Calculated properties

compound; space group; system; functional; result; experiment
Ge2SSe; #31; under biaxial strain of +0.8% in the (010) plane; rev-vdW-DF2; "lattice constant a 3.816 Å; unit-cell parameter b 10.73 Å; unit cell dimension c 4.388 Å; mass density 4.737 g/cm³; average nearest-neighbor distance 2.518 Å; smallest first-neighbour distance of selenium 2.590 Å"; -
GaAl2; P-3m1; +2.4% biaxial strain in the (0001) plane; PBEsol; lattice constant a 2.933 Å; -
In2NP; Pmc21; +2% uniaxial strain along [100]; PBEsol; "lattice constant a 3.906 Å; unit-cell parameter b 6.592 Å; unit cell dimension c 6.242 Å; mass density 5.674 g/cm³; average nearest-neighbor distance 2.272 Å; smallest first-neighbour distance of indium 2.173 Å"; -
Ru2YSi2; #139; pressure: 8 GPa; PBEsol; "lattice constant a 4.081 Å; unit cell dimension c 9.343 Å; mass density 7.410 g/cm³; average nearest-neighbor distance 2.485 Å; smallest first-neighbour distance of silicon 2.331 Å; maximum distance from Si to its first-shell neighbors 2.417 Å"; Ru2YSi2 (ThCr2Si2-type body-centered tetragonal, I4/mmm) at ambient pressure: a = 4.158, c = 9.546 Å (quoted experimental structure)